At the DFT (r2SCAN) level, triclinic Ba4Sr2Y3Sb3O18(001) [P1] shows a γ_surf of 1.14 J/m².

According to DFT (r2SCAN), zircon-type thulium vanadate (remark: 4f levels left out) has a calculated energy band gap of 3.31 eV. Experimentally, it has a band gap of 3.7 eV (optical measurement).

At the DFT (r2SCAN) level, BaHo2O4 [Pnma] shows a static dielectric constant of 17.8.

According to r2SCAN+rVV10, monoclinic ZnAl2Se2S2(110) [C2] (remark: may be polar) has a γ_surf of 0.70 J/m².